Computed values

Task: estimate the HSE06 result for tetragonal KBTiO4 (I-4).
Answer: theoretical direct band gap 5.904 eV

Q: What does LC-ωPBE give for cubic sodium auride (NaAu) (Fm-3m)?
A: The theoretical direct band gap is 5.345 eV.

Q: What does HSEsol give for monoclinic MgCd3STe3 (Pm)?
A: The theoretical direct band gap is 1.216 eV.

In experiments on Sc2Se3 (Fddd), the band gap is 2.13 eV.
Q: What does evGW0@r2SCAN give for monoclinic scandium(III) selenide (Sc2Se3) (C2/c)?
A: The theoretical direct band gap is 2.074 eV.

Q: What does r2SCAN give for MgZrN2 (R-3m) (+2% biaxial strain in the (0001) plane, other dimensions held)?
A: The theoretical direct band gap is 2.504 eV.

Task: estimate the HSE06 result for Rb2AgZrOF5 (I4mm).
Answer: theoretical direct band gap 5.006 eV

In the lab, unstrained Al2O3 (hR10, R-3c) shows a band gap of 8.7 eV (ceramic, >99% purity).
Task: estimate the M05-2X result for θ-aluminum oxide (C2/m) (uniaxially strained by -0.5% along [010]).
Answer: theoretical direct band gap 10.59 eV

Q: What does HSE06 give for Ba2PSbO6 (Fm-3m)?
A: The theoretical direct band gap is 3.905 eV and the hole effective mass m_h* harmonically averaged over directions is 0.764 m₀.

Q: What does HSE06 give for orthorhombic FeRu3Ga12 (Amm2) ((001) in-plane biaxial strain of +3.6%)?
A: The theoretical direct band gap is 0.990 eV, the strain energy per atom is 31.24 meV per atom and the mean biaxial stress (tension positive) is 7.707 GPa.

Q: What does RS-DDH give for Zn2PBr (I-42d) (-1.5% uniaxial strain along [001], other dimensions held)?
A: The theoretical direct band gap is 3.063 eV.

Q: What does rVV10 give for orthorhombic antimony trifluoride (SbF3) (Ama2)?
A: The theoretical direct band gap is 4.672 eV.

Task: estimate the r2SCAN result for orthorhombic Ca2CdSbBi (Cmc21).
Answer: theoretical direct band gap 0.528 eV

Q: What does HSE06 give for rhombohedral MgBi2HfO6 (R3) ([11-20]–[0001] shear strain: +3%)?
A: The theoretical direct band gap is 4.461 eV, the strain energy per atom is 1.162 meV per atom and the shearing stress is 0.869 GPa.

Q: What does HSE06 give for orthorhombic LaInSe3 (Pnma)?
A: The theoretical direct band gap is 1.608 eV and the hole effective mass m_h* harmonically averaged over directions is 0.423 m₀.

Q: What does rev-vdW-DF2 give for hexagonal antimony selenoiodide (SbSeI) (P63mc)?
A: The theoretical direct band gap is 1.216 eV.

Q: What does HSE06 give for rhombohedral Ag3TiF7 (R3m)?
A: The theoretical direct band gap is 3.472 eV.

Q: What does B1WC give for trigonal LiTlO2 (P3m1)?
A: The theoretical direct band gap is 2.191 eV.

Q: What does HSE06 give for cubic K2NbBiO6 (Fm-3m)?
A: The theoretical direct band gap is 1.915 eV.

Q: What does M05-2X give for orthorhombic Sc2AlN3 (Immm)?
A: The theoretical direct band gap is 5.941 eV.

Q: What does HSE06 give for trigonal BaInSiH (P3m1)?
A: The theoretical direct band gap is 1.465 eV.

Q: What does ωB97X give for monoclinic Ca5AsP7 (Cm)?
A: The theoretical direct band gap is 6.327 eV.

In the lab, unstrained Ta2O5 (Amm2) shows a band gap of 4.0 eV (powder, diffuse reflectance).
Task: estimate the HSE06 result for orthorhombic tantala (Ta2O5) (Pmmn) (uniaxially strained by +1.5% along [010]).
Answer: theoretical direct band gap 4.419 eV

Task: estimate the HSE06 result for monoclinic Tl2SnZn2Te4 (C2/m).
Answer: theoretical direct band gap 1.307 eV

Task: estimate the evGW0@r2SCAN result for MgZn2S3 (I-4m2) (+1.5% shear strain between [001] and [110]).
Answer: theoretical direct band gap 4.145 eV